Calculated properties

Crystal  Space group  Method  Theoretical Eg [eV]  experiment
HgZn6O7  R3  DD-RSH-CAM with spin-orbit coupling  2.4  -
Mg4Po3Se  I-42m  r2SCAN  1.9  -
ZrRe₁₅O₃₂  #5  HSE06  0.7  -
Sr₃BiN  #221  HSE06  0.9  optical gap 0.89 eV (at an unstated temperature, by diffuse reflectance, on a powder)
chalcopyrite InAlAs2  I-42d  HSE06  1.6  -
CuZn₄AlS₆  #5  HSE06  2.7  -
RbScO(CN2)  P4/nmm  HSE06  3.5  -
NaBiO₃ (sodium bismuthate(V))  #163  HSE06  2.7  NaBiO3 (R-3): band gap 2.62 eV
K₂Ba₅Nb₈O₂₆  #12  r2SCAN  1.5  -
AgCu₄I₅  #82  HSE06  2.5  -
Mg₃Ga₁₂As₁₄  #156  r2SCAN  0.4  -
Au₂ThBr₄Cl₂  #136  HSE06  2.6  -
SnO2  Pbca  HSE06  3.1  SnO2 (P42/mnm): band gap 3.5 eV (n-type electrode)
GeS  P63mc  HSE06  0.5  GeS (phase not stated): band gap 1.65 eV (direct)
CsB₄H  #139  r2SCAN+rVV10  0.6  -
Li2UW2O10  P-1  r2SCAN  2.8  -